DFT results

Task: estimate the HSE06 result for F<sub>6</sub>InTl [R-3] (remark: doubtful: it includes the strain energy of another functional's geometry).
Answer: formation energy -2.25 eV per atom

Task: estimate the r²SCAN result for Sr2SnO4 [P42/ncm].
Answer: atomic volume 15.0 Å³ per atom

Q: What does SevenNet-0 (machine-learned potential) give for ordered Ca<sub>2</sub>Si<sub>0.5</sub>Ge<sub>0.5</sub>O<sub>4</sub> [Cmmm]?
A: The atomic volume is 11.4 Å³ per atom.

Task: estimate the r²SCAN result for CaI<sub>6</sub>K<sub>2</sub>Pb [Fm-3m].
Answer: formation energy -1.51 eV per atom

Q: What does PBEsol give for N<sub>5</sub>Ti<sub>3</sub>VW [R3m]?
A: The mass density is 8.058 g/cm^3, the mean nearest-neighbour (NN) spacing is 2.084 Å, the cell length a is 2.944 Å, the cell parameter along the c axis is 36.93 Å and the mean distance d<sub>avg</sub> of the 6 nearest atoms from the W site is 2.162 Å.

Task: estimate the PBEsol result for Cr4AgZnTe8 [F-43m].
Answer: bulk modulus B 61 GPa

Q: What does r2SCAN+rVV10 give for h-BN ((0001)-plane biaxial strain: -3%)?
A: The strain energy is 61.59 meV atom⁻¹ and the average in-plane stress (tensile positive) is -39.54 GPa.

Task: estimate the PBEsol result for O<sub>8</sub>V<sub>2</sub>Zn<sub>3</sub> [R-3m] ((0001)-plane biaxial strain: -2%).
Answer: strain energy 6.601 meV atom⁻¹ and average in-plane stress (tensile positive) -4.419 GPa

Task: estimate the r2SCAN+D4 result for Cl<sub>5</sub>Sb [P2<sub>1</sub>/c] (under 3 GPa pressure).
Answer: direction-averaged hole mass m<sub>h</sub> (harmonic mean) 2.030 mₑ

Task: estimate the PBEsol result for BaZrV2O8 [P-3m1].
Answer: optical absorption threshold at 10 per micron 3.603 eV, reflectance at 589 nm 13.48 %, n at 589 nm 2.160 and n at 193 nm 1.914

Task: estimate the r²SCAN result for In4Sn4Bi3Sb [P-43m] (at 1 GPa).
Answer: atomic volume 32.5 Å³ per atom

Task: estimate the HSE06 result for CaAuAs [P-6m2] (-2.4% uniaxial strain along [1-100]).
Answer: calculated band gap 0.00 eV

Q: What does LDA give for F<sub>6</sub>LiNaZr [P312] (remark: doubtful)?
A: The direction-averaged hole mass m<sub>h</sub> (harmonic mean) is 2.215 mₑ.

Task: estimate the HSE06 result for Al<sub>2</sub>IrMn<sub>2</sub>PtZn<sub>2</sub> [P-4m2].
Answer: atomic volume 14.5 Å³ per atom

Q: What does MS1 give for LaTaO4 [Pbca] (+2.4% biaxial strain in the (001) plane)?
A: The calculated min. direct gap is 3.228 eV.

Task: estimate the HSE12 result for Ga<sub>2</sub>Mg<sub>3</sub>Pd<sub>4</sub> [P-3m1] ((0001)-plane biaxial strain: -1.2%) (remark: doubtful).
Answer: strain energy 3.250 meV atom⁻¹

Q: What does r²SCAN give for PbSiAs2 [I-42d] (remark: doubtful: the gap is so narrow that the bands may be crossed or inverted)?
A: The calculated band gap is 0.13 eV.

Task: estimate the PBEsol result for V2SiGe [Pmc21].
Answer: near-Fermi-level density of states (DOS, window half-width ≈ 0.2 eV) 1.058 states/eV per atom, spin polarization near E<sub>F</sub> 20.90 % and maximum local spin moment 0.461 μ_B

Q: What does r2SCAN+rVV10 give for AgGaSTe [P3m1]?
A: The near-Fermi-level density of states (DOS, window half-width ≈ 0.2 eV) is 0.598 states/eV per atom.

Q: What does vdW-DF2 give for BiLa<sub>3</sub>Se<sub>2</sub> [P-3m1]?
A: The atomic volume is 33.9 Å³ per atom.

Task: estimate the HISS result for PbSnS2 [Amm2] (+1% biaxial strain in the (001) plane) (remark: doubtful).
Answer: direction-averaged hole mass m<sub>h</sub> (harmonic mean) 0.220 mₑ

Q: What does PBEsol+U give for rhombohedral CuO<sub>2</sub>Sc ((0001)-plane biaxial strain: +1.5%)?
A: The atomic volume is 12.8 Å³ per atom.
As measured, unstrained CuO2Sc (R-3m) has a volume of 12.75 Å³/atom (diffraction).

Task: estimate the AM05 result for PbPd<sub>7</sub>Sb<sub>2</sub> [Fmmm] (remark: doubtful: it includes the strain energy of another functional's geometry).
Answer: formation energy -0.27 eV per atom

Task: estimate the HSEsol result for HfMgSb<sub>2</sub>Ti<sub>2</sub> [I4mm].
Answer: calculated band gap 0.00 eV

Q: What does r²SCAN give for C<sub>4</sub>TaZr<sub>4</sub> [I4/m]?
A: The atomic volume is 14.0 Å³ per atom.

Q: What does HSE06 give for AgBr<sub>6</sub>Cu [P312]?
A: The calculated band gap is 0.00 eV.

Task: estimate the Stillinger-Weber (force field) result for ordered Zn<sub>0.5</sub>Cd<sub>0.5</sub>S<sub>0.5</sub>Se<sub>0.25</sub>Te<sub>0.25</sub> [C2].
Answer: atomic volume 25.1 Å³ per atom

Q: What does HSE06 give for RbNa5As2 [Immm]?
A: The atomic volume is 32.0 Å³ per atom.

Q: What does HSE06 give for zeta′-Au<sub>5</sub>Sn?
A: The calculated band gap is 0.00 eV.
Measurements on it find a band gap of 0 eV (a metal, no gap).

Task: estimate the PBEsol result for Cu<sub>2</sub>GeSSe<sub>2</sub> [Cmc2<sub>1</sub>] (strained +1.12% in shear between [100] and [010]).
Answer: strain energy 0.238 meV atom⁻¹ and τ 0.340 GPa

Task: estimate the SG4 result for Br<sub>2</sub>HIn [I4/mcm] (remark: doubtful: it relaxed to a cell whose proportions differ from the given one's by over 8%).
Answer: calculated min. direct gap 0.749 eV

Q: What does PET-OMat-S (machine-learned potential) give for VMn4Mo5 [P4/mmm]?
A: The elastic modulus C<sub>44</sub> is 67.44 GPa, the ν<sub>VRH</sub> is 0.349, the longitudinal wave velocity of the polycrystalline aggregate is 5.551 km/s, the S-wave velocity of the polycrystalline material is 2.674 km/s and the Debye temperature from elastic wave velocities is 375.1 K.